DFT results

1. MoNi2Al [P4/mmm]: hybrid DFT (HSE06) elastic Debye temperature 503.2 K
2. ordered In0.25Ga0.75As [Pmm2], +1% biaxial strain parallel to (010), zero out-of-plane strain: PET-OMAD-S (machine-learned potential) energy relative to the unstrained cell 2.084 meV/atom, mean in-plane stress, positive in tension 1.368 GPa
3. FePt [Fddd]: BEEF-vdW volume 14.3 Å³/atom; vs measured: FePt (P4/mmm): volume = 13.80 Å³/atom (diffraction)
4. AgIn2 [Fm-3m]: DFT (r2SCAN) energy of formation -0.06 eV/atom
5. ordered Sn0.5Ge0.2Si0.3 [R3m]: DFT (r2SCAN) lattice constant a 4.268 Å, lattice constant c 53.12 Å, density 4.892 g/cm³, mean distance to the nearest neighbour 2.587 Å
6. BaCaMgTe3 [Cmcm], ε_biax = +3% in the (100) plane: vdW-DF3-opt2 volume 35.2 Å³/atom
7. Ti3Pd [Pm-3n]: DFT-PBEsol Poisson's ratio (Hill average) 0.352, longitudinal speed of sound in a polycrystal 5.704 km/s, transverse speed of sound in a polycrystal 2.725 km/s, elastic Debye temperature 365.4 K
8. TaTi3C2N2 [P3m1], in the TaMo3C2N2 lattice: DFT-PBEsol density of states within about 0.2 eV of the Fermi level 0.570 states/eV per atom